InPt2Y (Fm-3m) by r²SCAN+rVV10 => volume 19.1 Å3/atom
BeMgTe2 (I-42d) by r²SCAN+U => volume 27.8 Å3/atom
WMo (Fd-3m) by r2SCAN => volume 15.8 Å3/atom
monoclinic Pt3Si by r2SCAN => volume 14.9 Å3/atom
LiSbTeO6 (R3) by r2SCAN => volume 11.0 Å3/atom
Ti2ZrS (Cmcm) by PBEsol => volume 15.8 Å3/atom
powellite (MoCaO4) by r²SCAN+rVV10 => volume 12.8 Å3/atom; vs lab value: volume 12.99 Å³/atom (298 K, diffraction)
Cs2O (R-3m) by HSE06 => volume 37.7 Å3/atom; vs lab value: volume 33.10 Å³/atom (diffraction)
Al5Mn24 (I-43m) by r2SCAN => volume 13.5 Å3/atom
Hg3BeTe4 (P-43m) by r²SCAN+rVV10 => volume 31.2 Å3/atom
Zn6Mo (Fm-3m) by r2SCAN => volume 15.8 Å3/atom
θ-Al2Cu by r2SCAN => volume 14.3 Å3/atom; vs lab value: volume 14.96 Å³/atom (diffraction)
RhZr5 (Cmcm) by r2SCAN => volume 21.8 Å3/atom
epsilon-FeSi (P2_13) by r2SCAN => volume 11.0 Å3/atom
In8Na (I4/mmm) by r2SCAN => volume 26.0 Å3/atom
CrTiC2 (P6_3/mmc) by PBEsol => volume 8.9 Å3/atom